Calculated properties

GGA-PBEsol predicts that Sn2HfPbO6 (space group P4mm) has a formation enthalpy of -2.0 eV per atom.
r²SCAN predicts that CrAsS4 (space group C2/m, no. 12) (started as C2/m (form 2)) has a calculated band-gap energy of 0.0 eV.
r²SCAN predicts that ZnSnBr6 (space group R-3, no. 148) has a B0 of 27 GPa.
r2SCAN+D4 gives C10H8N2S2 (space group P2_1/c, no. 14) (at 1.5 GPa) a volume per atom of 10 A^3/atom. Measurements on C10H8N2S2 (P21/c) at ambient pressure find a volume of 10.94 Å³/atom (153 K, diffraction).
MACE-MPA-0 (machine-learned potential) predicts that Fe2P (space group I4/mcm, no. 140) has a volume per atom of 11 A^3/atom. When Fe2P (P-62m) is measured, the volume is 11.46 Å³/atom (diffraction).
HSE predicts that Ba2CuPd3Zn4 (space group C222, no. 21) (+2% uniaxial strain along [100], other dimensions held) has a calculated band-gap energy of 0.0 eV.
r²SCAN gives SrPbSn2O6 (space group I-42m, no. 121) (-1.5% biaxial strain in the (100) plane) a calculated minimum direct band gap of 2.807 eV.
CAM-B3LYP gives Ga2SSe2 (space group C2/m, no. 12) (on the lattice of Sc2SSe2) a calculated band-gap energy of 3.4 eV.